{"formula": "Pt3IrW4", "sg": "Fmm2", "xc": "GGA-PBEsol", "volume [Å³ per atom]": 15.0}
{"formula": "CuBSSe", "sg": "Cc", "case": "-0.8% biaxial strain in the (100) plane", "xc": "GGA-PBEsol", "volume [Å³ per atom]": 15.0}
{"formula": "LiO2Cl", "sg": "Cmcm", "experiment": "LiO2Cl (P42/ncm): volume 14.35 Å³/atom (293 K, diffraction)", "xc": "GGA-PBEsol", "volume [Å³ per atom]": 13.8}
{"formula": "GeIn2S2Te2", "sg": "Pmm2", "case": "P = 0.5 GPa", "xc": "r²SCAN+D3(BJ)", "volume [Å³ per atom]": 25.5}
{"formula": "CuPtCe2Mg4", "sg": "Amm2", "xc": "PET-OMat-S (machine-learned potential)", "volume [Å³ per atom]": 22.6}
{"formula": "PbGe4O9", "sg": "C2", "experiment": "volume 12.59 Å³/atom (diffraction)", "xc": "WC", "volume [Å³ per atom]": 12.9}
{"formula": "AgTlSiSe4", "sg": "I-4", "xc": "PBE0", "volume [Å³ per atom]": 26.6}
{"formula": "BaLaTi2S5", "sg": "P4/mmm", "xc": "r²SCAN", "volume [Å³ per atom]": 22.1}
{"formula": "chalcopyrite GaCuS2", "sg": "I-42d", "case": "uniaxially strained by +0.75% along [100]", "experiment": "unstrained GaCuS2 (I-42d): volume 18.75 Å³/atom (diffraction)", "xc": "GGA-PBEsol", "volume [Å³ per atom]": 18.3}
{"formula": "AuScTe2", "sg": "R-3m", "xc": "PET-MAD-S 1.6 (machine-learned potential)", "volume [Å³ per atom]": 25.9}
{"formula": "Hg2Zn2STe3", "sg": "P3m1", "xc": "GGA-PBEsol", "volume [Å³ per atom]": 28.8}
{"formula": "ordered SnS0.2Te0.8", "sg": "R-3m", "case": "P = 6 GPa", "xc": "r²SCAN", "volume [Å³ per atom]": 27.6}
{"formula": "Ge2Pb7C3", "sg": "Cm", "xc": "GGA-PBEsol", "volume [Å³ per atom]": 23.6}
{"formula": "rhombohedral Bi2Te3", "case": "uniaxially strained by +1.6% along [0001]", "experiment": "unstrained Bi2Te3 (R-3m): volume 33.95 Å³/atom (diffraction)", "xc": "HSE06+D3", "volume [Å³ per atom]": 34.9}
{"formula": "Ga2B4N5As", "sg": "P3m1", "xc": "rVV10", "volume [Å³ per atom]": 10.9}
{"formula": "ScPd6Bi", "sg": "P4/mmm", "xc": "GGA-PBEsol", "volume [Å³ per atom]": 16.0}
{"formula": "In2AgBa2O6", "sg": "C2/m", "xc": "GGA-PBEsol", "volume [Å³ per atom]": 19.7}
{"formula": "SnGa2Te", "sg": "I-42d", "xc": "r²SCAN", "volume [Å³ per atom]": 29.9}
{"formula": "GaFeCr2N", "sg": "P4/mmm", "case": "under biaxial strain of +1.2% in the (001) plane", "xc": "r²SCAN", "volume [Å³ per atom]": 12.0}
{"formula": "C10H10Cl2CdN6O2", "sg": "P-1", "case": "P = 2 GPa", "xc": "r²SCAN+D3(BJ)", "volume [Å³ per atom]": 9.8}
{"formula": "HgZn2Co3Zr3", "sg": "Amm2", "xc": "r²SCAN", "remark": "doubtful", "volume [Å³ per atom]": 16.2}
{"formula": "Au3PdNaC6N6", "sg": "P312", "case": "P = 8 GPa", "xc": "GGA-PBEsol", "volume [Å³ per atom]": 13.5}
{"formula": "Si7GeSn6", "sg": "Imm2", "xc": "r²SCAN", "volume [Å³ per atom]": 26.2}
{"formula": "ordered Ti3Te0.5S0.5", "sg": "Amm2", "case": "Amm2 ordering, 0% unlike pairs", "xc": "PET-OMat-S (machine-learned potential)", "volume [Å³ per atom]": 16.9}
{"formula": "Ti3WSe8", "sg": "P-6m2", "xc": "r²SCAN+D3(BJ)", "volume [Å³ per atom]": 21.7}
{"formula": "LuCsCl2Br2", "sg": "R3m", "case": "P = 0.5 GPa", "xc": "r²SCAN", "volume [Å³ per atom]": 33.0}
{"formula": "PbMn4Sc4Si3", "sg": "I4mm", "case": "antiferromagnetic order between adjacent (110) planes", "xc": "HSE", "volume [Å³ per atom]": 18.8}
{"formula": "Sn4SSeTe2", "sg": "Cmmm", "case": "P = 1 GPa", "xc": "PET-MAD-S 1.6 (machine-learned potential)", "volume [Å³ per atom]": 28.9}
{"formula": "C2H3As", "sg": "Cmc21", "xc": "r²SCAN+rVV10", "volume [Å³ per atom]": 13.6}
{"formula": "WNb2TaSe8", "sg": "P-6m2", "xc": "rev-vdW-DF2", "volume [Å³ per atom]": 21.8}
{"formula": "TaTe3Se", "sg": "Ama2", "xc": "HSE", "volume [Å³ per atom]": 27.7}
{"formula": "VTaHf5C3", "sg": "P3m1", "xc": "GGA-PBEsol", "volume [Å³ per atom]": 15.5}